compound & symmetry & system & theory & V/N [Å3/atom] & measured \\
\hline
Al$_5$Y$_2$LaO$_{12}$ & I4$_1$/acd & - & r2SCAN & 11.2 & - \\
BiCs$_{20}$As$_3$S$_{16}$F$_8$ & P1 & - & HSEsol & 35.6 & - \\
Ru$_2$PrB$_2$ & Fddd & - & r2SCAN & 14.9 & - \\
AlFe$_6$Nb$_4$Si & P$\bar{3}$m1 & - & r2SCAN & 13.6 & - \\
HfSr$_2$Se$_4$ & Pbca & - & r²SCAN+rVV10 & 29.1 & - \\
Ta$_2$Ti$_2$Sr$_2$NaKN$_8$ & Pm & - & r2SCAN & 15.3 & - \\
ordered W$_{0.5}$Mo$_{0.5}$O$_3$ & P$\bar{6}$ & - & r2SCAN & 15.4 & - \\
Sr$_4$SiTeSe & Cc & - & r²SCAN+rVV10 & 32.1 & - \\
Ga$_{16}$Cu$_2$Ni$_4$Co$_{26}$Fe$_{14}$TiGe & Pm & - & r2SCAN & 11.7 & - \\
Pb2ThO4 & I4/mmm & - & r²SCAN+U & 18.4 & - \\
Mo2GeB2 & P4/mbm & - & r2SCAN & 11.0 & - \\
Zr$_8$CTe$_6$ & C2/m & spin polarization neglected & r2SCAN & 25.9 & - \\
Al$_4$Zn$_3$O$_9$ & C2/m & - & HSE06 & 8.8 & - \\
Pd$_3$Ni & P4/nmm & - & r2SCAN & 13.9 & - \\
Zr$_3$O & P6$_3$/mmc & - & r2SCAN & 18.1 & Zr3O (R-3c): volume 17.83 Å³/atom (diffraction) \\
Cu$_4$Ac$_3$Ge$_4$ & Immm & - & r2SCAN & 21.8 & - \\
monoclinic As$_2$Se$_3$ & P2$_1$/c & - & r²SCAN+D4 & 28.1 & volume 25.93 Å³/atom (diffraction) \\
W$_5$B$_6$ & P6$_3$/mmc & - & r2SCAN & 10.9 & - \\
Rb3Zr2I7 & Pmma & - & r²SCAN+rVV10 & 39.3 & - \\
AuFe & P4/nmm & - & r2SCAN & 14.9 & - \\
MgCuYS$_3$ & Pnma & - & r2SCAN & 18.3 & - \\
Rh2Bi3I2 & R-3m & - & r²SCAN+D4 & 28.2 & - \\
Fe$_2$CeP$_2$ & I4/mmm & - & PBEsol & 14.2 & - \\
Sr2CaHgMo4O16 & P-4 & - & r²SCAN+rVV10 & 13.6 & - \\
Na3LiDy4Pd24O32 & Imm2 & - & r2SCAN & 11.9 & - \\
SnAu$_2$Ba & P6$_3$/mmc & - & r2SCAN & 27.9 & - \\
Ca$_3$GeSe$_2$S$_2$ & Cc & - & r²SCAN+rVV10 & 24.2 & - \\
Ga$_4$La$_2$O$_9$ & Pbam & - & r²SCANh & 13.1 & - \\
Nb$_4$La$_3$C$_7$ & Immm & spin polarization neglected & r2SCAN & 15.6 & - \\
Ir$_2$Ba$_3$O$_9$ & R$\bar{3}$c & - & r2SCAN & 14.6 & - \\
Al$_3$MnMgLi$_3$O$_8$ & R$\bar{3}$m & - & r²SCAN+U & 8.7 & - \\
Sc$_{10}$RbO$_3$ & R3m & - & r2SCAN & 19.9 & - \\